DFT results

We ran PET-OMat-S (machine-learned potential) on TiNbN (space group P4/nmm) and found that its average volume per atom is 12.9 Å^3/atom.

When PuCl₃ (space group P6₃/m, no. 176) (ε_biax = +4.5% in the (0001) plane) is calculated with r²SCAN, the total magnetic moment per atom is 1.25 Bohr magnetons per atom.

We ran PBEsol on Be₄TeO₃ (space group P4̄3m, no. 215) and found that its average volume per atom is 10.3 Å^3/atom.

When AgGeSiAs2P (space group P1) is calculated with optB86b-vdW, the N(E) within ~0.4 eV of E_F is 0.188 states/eV per atom.

We ran r²SCAN+D3(BJ)-ATM on FrRb₃I₄ (space group Cmmm, no. 65) (keeping the FrK₃I₄ lattice) and found that its min. optical phonon freq. at Γ (imag. as negative) is 15.00 cm-1, its average high-frequency dielectric constant is 2.839 and its long-wavelength refractive index n_∞ averaged over polarisation directions is 1.685.

We ran HSE12 on Cu₂ZrAs₂ (space group P3̄m1, no. 164) and found that its min. optical phonon freq. at Γ (imag. as negative) is 87.61 cm-1.

When CsRbIBr (space group Imm2, no. 44) is calculated with PBEsol, the hole effective mass (harmonic mean over directions) is 1.167 m₀, the G_Hill is 4.98 GPa, the Young's modulus (Voigt–Reuss–Hill average) is 12.98 GPa, the highest Gamma-point phonon wavenumber of the calculated cell is 87.87 cm-1, the E_mix (ref. CsRbBr₂ and CsRbI₂, both P6̄m2) is 8.452 meV atom⁻¹ and the Hill-averaged Poisson ratio is 0.304.

We ran AM05+U on TiPd₂O₆ (space group P3̄1m, no. 162) (keeping the ZrPd₂O₆ lattice) (remark: doubtful) and found that its average high-frequency dielectric constant is 15.61 and its long-wavelength refractive index n_∞ averaged over polarisation directions is 3.951.

We ran optB86b-vdW on Nb4Ni (space group Fmmm) (at 4 GPa) and found that its N(E) within ~0.2 eV of E_F is 0.975 states/eV per atom.

When MgZrRuAg (space group P4mm, no. 99) (keeping the MgZrRuRh lattice) is calculated with HSE06, the N(E) within ~0.2 eV of E_F is 0.374 states/eV per atom and the mean Fermi velocity ⟨v_F⟩ is 5.622 10⁵ m/s.

We ran LDA on InYCu₄ (space group F4̄3m, no. 216) and found that its average volume per atom is 14.5 Å^3/atom.

We ran r²SCAN+SOC on FrAu3S2 (space group P-3m1) and found that its m_e* is 0.36 m₀.

When YPd₃Al₂ (space group P6/mmm, no. 191) is calculated with PET-OMat-S (machine-learned potential), the formation energy from the elements is -0.87 eV per atom.

We ran revTPSS on RuPt₇ (space group Fm3̄m, no. 225) and found that its formation energy from the elements is 0.04 eV per atom.

When alpha-As2Te3 (space group C2/m) is calculated with r²SCAN+D3(BJ), the average volume per atom is 29.1 Å^3/atom. Experiment gives it a volume of 28.47 Å³/atom (diffraction).

We ran PET-MAD-S 1.6 (machine-learned potential) on IrPt₅ (space group C2/m, no. 12) and found that its min. optical phonon freq. at Γ (imag. as negative) is 72.07 cm-1.